compound & method & calculated E$_{gap}$ [eV] & expt. \\
\hline
A-type La$_2$O$_3$ & DFT (LDA) & 3.7 & band gap 5.5 eV (optical edge) \\